{"formula": "tetragonal Cd2CuO6Tl2", "sg": "I4/mmm", "xc": "r2SCAN", "density of states within about 0.4 eV of the Fermi level [states/eV per atom]": 0.113}
{"formula": "orthorhombic PbSSeSn", "sg": "Pmm2", "xc": "LDA", "remark": "doubtful", "shear modulus (Hill average) [GPa]": 26.02, "Young's modulus (Hill average) [GPa]": 66.99, "Poisson's ratio (Hill average)": 0.287, "longitudinal speed of sound in a polycrystal [km/s]": 3.498, "transverse speed of sound in a polycrystal [km/s]": 1.911, "elastic Debye temperature [K]": 215.7}
{"formula": "cubic AuPt", "sg": "Pm-3m", "xc": "r2SCAN", "density of states within about 0.2 eV of the Fermi level [states/eV per atom]": 0.698, "mean Fermi velocity [10⁵ m/s]": 4.595, "shear modulus (Hill average) [GPa]": 30.97, "Young's modulus (Hill average) [GPa]": 88.43, "Poisson's ratio (Hill average)": 0.428}
{"formula": "InGaAlSb3", "sg": "P1", "case": "P1 order with 62% unlike pairs", "xc": "PBEsol", "remark": "doubtful: the gap is so narrow that the bands may be inverted", "electron effective mass [electron masses]": 0.02}
{"formula": "rhombohedral ClCuLaSb", "sg": "R3m", "xc": "PBE", "electron effective mass [electron masses]": 1.36}
{"formula": "tetragonal AsCuSiZr", "sg": "P4/nmm", "case": "(001) plane strained biaxially by -1%", "xc": "PBEsol", "calculated band gap [eV]": 0.00}
{"formula": "cubic Ca3I3P", "sg": "Pm-3m", "xc": "rSCAN", "electron effective mass [electron masses]": 0.40}
{"formula": "monoclinic ordered Ge0.5Si2.5N4", "sg": "Pm", "case": "under biaxial strain of -3% in the (010) plane, other dimensions fixed", "xc": "GFN1-xTB (tight binding)", "electron effective mass [electron masses]": 0.80}
{"formula": "tetragonal CdMn3O16Rh8", "sg": "P-4m2", "xc": "r2SCAN", "largest spin moment on one atom [μB]": 4.440}
{"formula": "2H-AgInO2", "case": "(0001) plane strained biaxially by -3%", "xc": "PET-OMAD-S+D3(BJ) (machine-learned potential)", "lowest optical phonon at the zone centre (negative if imaginary) [cm⁻¹]": 20.94}
{"formula": "monoclinic CuMnO2", "sg": "C2/m", "xc": "PBE", "remark": "not the ground state", "largest spin moment on one atom [μB]": 3.724, "lab value": "ordered moment = 3.03 μB (for Mn, 4 K, neutron powder diffraction)"}
{"formula": "Sc2HfO5", "sg": "Cmc21", "xc": "MACE-MPA-0 (machine-learned potential)", "shear modulus (Hill average) [GPa]": 67.44, "Young's modulus (Hill average) [GPa]": 176.8, "Poisson's ratio (Hill average)": 0.310, "longitudinal speed of sound in a polycrystal [km/s]": 6.822, "transverse speed of sound in a polycrystal [km/s]": 3.577, "elastic Debye temperature [K]": 497.5}
{"formula": "In3PAsSb", "sg": "Imm2", "xc": "MACE-MPA-0 (machine-learned potential)", "remark": "without LO-TO splitting", "highest zone-center phonon [cm⁻¹]": 282}
{"formula": "rhombohedral ordered RuSn0.25Si0.75", "sg": "R3", "xc": "PBE", "remark": "doubtful: it includes the strain energy of another functional's geometry", "formation energy [eV per atom]": -0.38}
{"formula": "cubic O2Zr", "xc": "MACE-MPA-0 (machine-learned potential)", "lowest optical phonon at the zone centre (negative if imaginary) [cm⁻¹]": 180.3}
{"formula": "ZrCoSi2", "sg": "Pmn21", "xc": "PET-OMat-S (machine-learned potential)", "volume [Å³ per atom]": 14.3}